{"formula": "HfWO4", "case": "(100) film, about 10 Å thick ({110} on the underlying tetragonal axes), with S for the outermost O", "xc": "GGA-PBEsol", "density of states N(E) averaged over approximately E_F ± 0.2 eV [states/eV per atom]": 0.475}
{"formula": "HfZr2Ag intermetallic", "case": "thin (110)-oriented layer, roughly 9 Å in thickness, outermost Zr sites occupied by Sc", "xc": "r2SCAN meta-GGA", "E_vac − E_F [eV]": 3.31}
{"formula": "magnesium lead sulfide (MgPb6S7)", "sg": "C2/m, monoclinic", "xc": "MACE-MPA-0 (machine-learned potential)", "Hill-averaged shear modulus G_H [GPa]": 20.53, "modulus of elasticity (Hill average) [GPa]": 53.11, "Poisson's ratio (Voigt–Reuss–Hill average)": 0.293, "v_L (polycrystal) [km s⁻¹]": 3.222, "S-wave velocity of the polycrystalline material [km s⁻¹]": 1.742, "Debye temperature derived from elastic moduli [K]": 195.0}
{"formula": "IrCo intermetallic", "sg": "I41/amd, tetragonal", "case": "(001) surface plane, 7.4 Å thick film", "xc": "HISS", "remark": "doubtful: it includes the strain energy of another functional's geometry", "surface energy [J/m2]": 2.57}
{"formula": "YHSe2", "case": "sheet", "xc": "HSE06 hybrid DFT", "ionization potential [eV]": 6.56}
{"formula": "perovskite LaNO2Zr", "observed": "band gap 2.8 eV", "xc": "GGA-PBEsol", "calculated largest energy gap near the Fermi level [eV]": 1.593, "calculated HOMO-LUMO gap [eV]": 1.593}
{"formula": "Hf2PtSi2", "sg": "P4/mbm", "case": "neutral Pt vacancy, 40-atom cell, from the pure elements", "xc": "GGA-PBEsol", "formation energy E_f [eV]": 3.50}
{"formula": "Cs3Ag3P2", "sg": "R-3m", "case": "neutral Cs interstitial, 32-atom cell", "xc": "AM05", "calculated largest energy gap near the Fermi level [eV]": 1.378, "calculated HOMO-LUMO gap [eV]": 0.000}